First-principles data

compound; space group; system; lab value; functional; remark; result
MoRu2Ni; P-6m2; -; -; DFT (PBE); -; "resistivity times mean free path, ρλ (in the basal plane) 5.557 10⁻¹⁶ Ω m²; resistivity times mean free path, ρλ (along c) 6.849 10⁻¹⁶ Ω m²"
BiSbTe₃; Pmc2₁, orthorhombic; -; -; SCAN; -; mean electron effective mass 0.24 electron masses
zinc-blende InP; -; -; volume 25.41 Å³/atom (diffraction); PBE+D3(BJ); -; volume 26 Å³ per atom
CaCoNiAs2; I-4m2; +2% biaxial strain in the (110) plane; -; DFT (PBEsol); -; "lattice constant a 3.985 Å; lattice constant c 10.22 Å; density 6.301 g/cm³; mean distance to the nearest neighbour 2.474 Å; shortest distance from Ni to its first shell of neighbours 2.324 Å; longest distance from Ni to its first shell of neighbours 2.324 Å"
NaAuRe2O8; I-4; -; -; PBE+U; -; mean electron effective mass 0.74 electron masses
Co2AgCu; Cm; -; -; r2SCAN meta-GGA; -; net magnetic moment 0.9 μB per atom
InGaAl₂Se₆; Cm, monoclinic; -; -; MS2; -; mean electron effective mass 0.28 electron masses
Ga3AlN3P; P3m1; +0.75% biaxial strain in the (0001) plane; -; PET-MAD-S 1.6 (machine-learned potential); -; "energy relative to the unstrained cell 1.245 meV/atom; mean in-plane stress, positive in tension 2.000 GPa"
Hg₇S₆Se; Imm2, orthorhombic; -; -; PET-OMat-S (machine-learned potential); -; "shear modulus (Hill average) 16.67 GPa; Young's modulus (Hill average) 44.75 GPa; Poisson's ratio (Hill average) 0.342; longitudinal speed of sound in a polycrystal 3.103 km/s; transverse speed of sound in a polycrystal 1.519 km/s; elastic Debye temperature 168.3 K"
Bi₂Te; P4/nmm, tetragonal; at 1.5 GPa; -; PBE+D3(BJ); -; change in volume -3.101 %
layered Cs₃Sb₂I₉; -; -; volume 45.73 Å³/atom (diffraction); PBE+D4; -; volume 46 Å³ per atom
Cu₂ZnSnSe₄; Amm2, orthorhombic; -; Cu2ZnSnSe4 (I-42m): volume 22.93 Å³/atom (diffraction); DFT (PBE); -; volume 24 Å³ per atom
NaCl-type LuN; -; -; -; SevenNet-l3i5 (machine-learned potential); -; "longitudinal speed of sound in a polycrystal 5.454 km/s; transverse speed of sound in a polycrystal 3.296 km/s; elastic Debye temperature 456.2 K"
ZnGaAlO4; R3m; +1.12% shear strain between [11-20] and [1-100]; -; DFT-LDA; doubtful; hole mass (harmonic mean over directions) 1.283 m_e
anti-NiAs-type NbN; -; -; -; DFT (PBEsol); -; density of states within about 0.2 eV of the Fermi level 0.315 states/eV per atom
periclase (MgO); -; -3% axial strain in the [111] direction; unstrained MgO (magnesia, Fm-3m): band gap 7.8 eV; rSCAN; -; calculated smallest direct gap 5.222 eV